First-principles data

Within PBEsol, a sheet of LiGaTe2 (on the lattice of InGaTe2) is found to have a vertical distance between the top and bottom atoms of 5.245 Å. Within rev-vdW-DF2, MgGeO2 (space group Cmc21) (-0.75% uniaxial strain along [010]) is found to have an average electron effective mass of 0.42 m_e. lithium copper hydride (LiCu2H6) (space group P321, no. 150) was studied in PBEsol, where its computed band gap equals 0.0 eV. MgS (space group F-43m) (+1.5% uniaxial strain along [111]) was studied in PBE+D3(BJ) (remark: doubtful: the differences between the cells may be largely numerical noise or rounding), where its lowest optical phonon frequency at Γ (imaginary shown as negative) equals 341.1 1/cm. Within PBE+D3(BJ), W3HfS8 (space group P-6m2) (-3% biaxial strain in the (0001) plane) is found to have a mean atomic volume of 17 Å^3/atom. Within SevenNet-0 (machine-learned potential), bismuth indium oxide (BiInO3) (space group R32, no. 155) is found to have a formation energy from the elements of -1.4 eV/atom. calcium strontium oxide (CaSrO4) (space group I422, no. 97) was studied in PBEsol+D3, where its average electron effective mass equals 0.74 m_e. Within B3LYP, bismuth antimonide (Bi3Sb) (space group R3m, no. 160) is found to have a computed band gap of 0.0 eV. CdI2-type SnSe2 (shear strain of +1.8% between the [1-100] and [0001] directions) was studied in r2SCAN+D3(BJ), where its computed minimum direct energy gap equals 1.470 eV. In experiments on unstrained SnSe2 (CdI2 type (C6), P-3m1), the smallest direct gap is 1.62 eV (direct transition, optical absorption). ScCu2InO4 (space group C2/m) (-3% biaxial strain in the (001) plane, other dimensions held) was studied in GLLB-SC, where its computed band gap equals 2.9 eV. TaVNb2O10 (space group Cm) was studied in r2SCAN (remark: doubtful: the cells may differ in a second way, such as a distortion that only some of them made, so their differences needn't come from the stated change), where its average electron effective mass equals 0.89 m_e. gallium nitride (GaN) (+1% uniaxial strain parallel to [11-20]) was studied in PBEsol, where its mean atomic volume equals 11 Å^3/atom. As measured, unstrained GaN (P63mc) has a volume of 11.52 Å³/atom (diffraction). Within PBE, lanthanum silver oxide (LaAgO3) (space group Pm-3m, no. 221) is found to have a mean atomic volume of 14 Å^3/atom. yttrium scandium gallium nitride (Y2Sc2GaN5) (space group R3m, no. 160) was studied in PBE, where its mean atomic volume equals 12 Å^3/atom. AlB3N4 (space group Imm2, no. 44) was studied in PBE+D3, where its computed minimum direct energy gap equals 2.772 eV. tetragonal MoO2 (at 5 GPa, starting from the rutile structure) was studied in PBE, where its a-axis length equals 4.629 Å, its unit cell dimension c equals 3.184 Å, its crystallographic density Dx equals 6.228 g/cm3, its average nearest-neighbor distance equals 1.996 Å and its minimum pair distance r_min around Mo sites equals 1.996 Å. Experiment gives MoO2 (P42/mnm) at ambient pressure a = 4.847, c = 2.814 Å (diffraction). Experiment gives MoO2 (monoclinic, P21/c) at ambient pressure a density of 6.44 g/cm³. hafnium titanium nitride (Hf2Ti5N7) (space group Immm, no. 71) was studied in GFN1-xTB (tight binding), where its lowest optical phonon frequency at Γ (imaginary shown as negative) equals 90.16 1/cm. the Ta-Nb compound TaNb (space group Cmmm, no. 65) was studied in r2SCAN, where its electronic density of states near the Fermi level (within about 0.2 eV) equals 1.341 states/eV per atom and its average band velocity magnitude at EF equals 5.548 10⁵ m/s. Within PBEsol, tin germanide (SnGe) (space group P63mc, no. 186) (remark: doubtful) is found to have an electronic density of states near the Fermi level (within about 0.2 eV) of 0.040 states/eV per atom. Within PET-MAD-S 1.6 (machine-learned potential), Hf2Mo2CN3 (space group P-6m2, no. 187) (+3% [11-20] uniaxial strain, lateral dimensions fixed) is found to have an E_strain of 13.48 meV/atom and a longitudinal stress in uniaxial tension (+) or compression (−) of 12.38 GPa. magnesium copper oxide (MgCu5O6) (space group P3m1, no. 156) was studied in PBE, where its electronic density of states near the Fermi level (within about 0.4 eV) equals 0.959 states/eV per atom, its DOS spin polarization near EF equals -14.46 % and its largest single-site spin moment (m_max) equals 0.366 Bohr magnetons. Within PBEsol, barium yttrium manganese oxide (BaYMn2O5) (space group P4/mmm, no. 123) ((001)-layered antiferromagnetic order) is found to have a mean atomic volume of 12 Å^3/atom. As measured, BaYMn2O5 (P4/nmm) has a volume of 13.08 Å³/atom (diffraction). Within PET-OMAD-S (machine-learned potential), Al2PN (space group P-4m2, no. 115) is found to have a mean atomic volume of 15 Å^3/atom. Within SevenNet-l3i5 (machine-learned potential), Ge2SSe (space group R-3m) is found to have a mean atomic volume of 22 Å^3/atom.